Calculated properties

| Formula | Symmetry | System | Method | Calculated band gap Eg [eV] | experiment |
|---|---|---|---|---|---|
| Li3AuI4 | Amm2 | - | HSE06 | 2.7 | - |
| C10H10Cl2ZnN6O2 | P-1 | - | M11 | 8.8 | - |
| RaSrSTe | P2_1/m | ordered, space group Pm, 50% unlike pairs | HSE06 | 2.5 | - |
| BeCu2PbSe4 | Ama2 | +1.5% shear, axes [010] and [001] | PBEsol | 0.0 | - |
| LiBa4Bi3O12 | Im-3m | - | DD-r2SCANH | 2.5 | - |
| ilmenite cadmium metatitanate | R-3 | - | HSE06 | 4.7 | CdTiO3 (R-3): band gap = 4.03 eV (film, 174.85 nm, UV-Vis transmission) |
| Pt5PdS12 | C2/m | +1.6% [100] uniaxial strain | HSE06+D3(BJ) | 1.2 | - |
| TiMnCo4 | F-43m | (001) biaxial strain, ε = -1.5% | PBEsol+SOC | 0.0 | - |